As measured, BaZr0.5Ti0.5O3 (alloy, Pm-3m) has a band gap of 3.3 eV (diffuse reflectance). We ran DFT-HSE06 on cubic ordered BaZr0.5Ti0.5O3 in #225 and found that its theoretical VBM–CBM gap is 3.9 eV.